Q: What does evGW0@PBEsol give for Sr3Sc2O5Te [P4/mmm]?
A: The calculated band gap is 3.6 eV.

Task: estimate the DFT (PBEsol) result for triclinic Al2Au2Se3S [P1].
Answer: calculated band gap 0.5 eV

Q: What does HSE06 hybrid DFT give for trigonal Al2GaNP2 [P3m1] (-0.5% biaxial strain in the (0001) plane) (remark: doubtful: the cell may not be fully relaxed)?
A: The calculated band gap is 0.8 eV.

Q: What does r2SCAN+SOC give for monoclinic Zn2HgCd3Te3Se3 [Cm]?
A: The calculated band gap is 0.5 eV.

Task: estimate the HSE06 hybrid DFT result for hexagonal CuPd3 [P6_3/mmc].
Answer: calculated band gap 0.0 eV

Q: What does HSE06 hybrid DFT give for LaAu4Ag2 [I4/mmm]?
A: The calculated band gap is 0.0 eV.

Q: What does vdW-DF3-opt2 give for monoclinic HfZrSe2Te2 [P2/m] (on the lattice of ZrTiSe2Te2)?
A: The calculated band gap is 0.0 eV.

Q: What does DFT (PBEsol) give for cubic La4O [Pm-3m] (-2.4% biaxial strain in the (110) plane, other dimensions held)?
A: The calculated band gap is 0.0 eV.

Task: estimate the HSE06 hybrid DFT result for wolframite-type TaGaO4 (+1% uniaxial strain along [100]).
Answer: calculated band gap 5.2 eV
Experiment gives unstrained TaGaO4 (P2/c) a band gap of 4.61 eV (powder, diffuse reflectance).

Task: estimate the HSEsol result for orthorhombic CuRuLa4 [Cmmm] (on the lattice of La4RuIr).
Answer: calculated band gap 0.0 eV

Q: What does HSE06 hybrid DFT give for orthorhombic GaLi2 [Cmcm] (+2% uniaxial strain along [010], other dimensions held)?
A: The calculated band gap is 0.0 eV.

Q: What does DFT (PBEsol) give for alpha-V2Zn2O7 [C2/c] (+3% biaxial strain in the (001) plane, other dimensions held)?
A: The calculated band gap is 2.6 eV.

Task: estimate the HSE12s result for Au3Al [R-3m].
Answer: calculated band gap 0.0 eV

Task: estimate the HSE06 hybrid DFT result for tetragonal RhPtB2 [I-4m2] (at 3 GPa).
Answer: calculated band gap 0.0 eV

Q: What does HSE06 hybrid DFT give for NbRuSi [P4/nmm]?
A: The calculated band gap is 0.0 eV.
In the lab, NbRuSi (TiFeSi type, oI36, Ima2) shows a band gap of 0 eV (a metal, no gap).

Task: estimate the MS2 result for tetragonal Ga2GeS [I-42d] (at 4 GPa).
Answer: calculated band gap 1.4 eV